Calculated properties

We ran WC on ScPtSn [P-62m] and found that its calculated energy band gap is 0.00 eV.

We ran HISS on the (110) surface of AmP [Fm-3m] (11.9 Å film) and found that its calculated energy band gap is 0.00 eV.

When the (110) surface of Sc3AuIn2 [P4/mmm] (9.4 Å film) is calculated with r2SCAN+SOC, the calculated energy band gap is 0.00 eV.

We ran HSE06 on the (001) surface of monoclinic wolframite-type CuWO4 [P2/c] (5.0 Å film) (remark: not the ground state) and found that its calculated energy band gap is 3.20 eV. In the lab, CuWO4 (phase not stated) shows a band gap of 2.3 eV (approximate, n-type).

When orthorhombic BiMnO3(1 0 0) (8.4 Å film) is calculated with PBEsol+DMFT, the calculated energy band gap is 1.57 eV. As measured, bulk BiMnO3 (monoclinic distorted perovskite, C2/c) has a band gap of 0.9 eV (powder, soft X-ray emission and absorption).

We ran r²SCAN on Mg2Pd2In3(1 0 0) [C2/m] (9.1 Å film) and found that its calculated energy band gap is 0.00 eV.

When NaLiMg4In2Se8 [Pm] is calculated with B3PW91, the calculated energy band gap is 2.38 eV.

When LaCuCoP2(1 0 0) [I-4m2] (5.9 Å film) is calculated with rMS-RPBEl, the calculated energy band gap is 0.00 eV.

When Pd3Au3Cu2 [Immm] is calculated with vdW-DF3-opt2, the calculated energy band gap is 0.00 eV.

When Ti3WNi2(1 1 0) [P4/mmm] (8.7 Å film) is calculated with HSE06, the calculated energy band gap is 0.00 eV.

When Ba2ZnSeO6 [Fm-3m] is calculated with BLYP+D3(BJ), the calculated energy band gap is 0.00 eV.

When PbSbO2I [Cmcm] is calculated with PBE0, the calculated energy band gap is 3.20 eV. Experiment gives PbSbO2I (alloy, I4/mmm) a band gap of 2.48 eV (UV/Vis diffuse reflectance).

When CeCo2Ge2(1 0 0) [I4/mmm] (4.0 Å film) is calculated with PBEsol+SOC (remark: doubtful: the gap is so narrow that the bands may be crossed or inverted), the calculated energy band gap is 0.10 eV.

When the (11-20) surface of Ba2AuSi [R3m] (8.9 Å film) is calculated with PBEsol, the calculated energy band gap is 0.00 eV.

We ran HSE12s on a slab model of the (001) surface of CaTiF6 (about 8 Å thick, with Br for the outermost F) and found that its calculated energy band gap is 4.16 eV.

We ran TPSSh on SiGeO4 [C2] and found that its calculated energy band gap is 5.65 eV.

We ran PBEsol on CsBeCl3(1 1 0) [C2/m] (14.0 Å film) and found that its calculated energy band gap is 5.43 eV.

When half-Heusler TiRhSb(1 1 0) (8.6 Å film) is calculated with HSE06, the calculated energy band gap is 0.73 eV.

When the (001) surface of rock-salt InAs [Fm-3m] (11.3 Å film) is calculated with r²SCAN, the calculated energy band gap is 0.00 eV. Experiment gives InAs (F-43m) a band gap of 0.42 eV (at 2 K, by photoluminescence, on a single crystal).

We ran r²SCAN on Ba4Zn2In(10-11) [R-3m] (14.6 Å film) and found that its calculated energy band gap is 0.00 eV.

When HfTi3C2As2 [P3m1] is calculated with PBEsol, the calculated energy band gap is 0.00 eV.

We ran PBEsol on the (010) surface of Ti4TaMn [C2/m] (8.9 Å film) and found that its calculated energy band gap is 0.00 eV.

We ran HSE06 on a slab model of the (110) surface of SrCaSn (about 11 Å thick, with Pb for the outermost Ca) and found that its calculated energy band gap is 0.18 eV.

When TiPt6Ga [P4/mmm] is calculated with r²SCAN, the calculated energy band gap is 0.00 eV.

When a two-dimensional (2D) nanosheet of Ge2Si10H3 (with Br for the outermost H) is calculated with HSE06, the calculated energy band gap is 1.14 eV.

We ran HSE06 on BaPd4B [Pnma] and found that its calculated energy band gap is 0.00 eV.

When Al4S4TeSe [Cm] is calculated with r2SCAN+D3(BJ), the calculated energy band gap is 1.24 eV.

We ran HSE06 on PdCu3(0001) [P63/mmc] (8.4 Å film) and found that its calculated energy band gap is 0.00 eV. In experiments on bulk PdCu3 (Fm-3m), the band gap is 0 eV (a metal, no gap).

When Hf2TiRu4Al [Pmmm] is calculated with r2SCAN+SOC, the calculated energy band gap is 0.00 eV.

We ran r2SCAN+rVV10 on V3Co7(1 0 0) [C2/m] (12.4 Å film) (remark: doubtful) and found that its calculated energy band gap is 0.00 eV.

When Zn2HfSnO6 [P21/c] is calculated with DSH, the calculated energy band gap is 5.09 eV.

When the (100) surface of CaFePN [P4/nmm] (3.6 Å film) is calculated with PBEsol, the calculated energy band gap is 0.00 eV.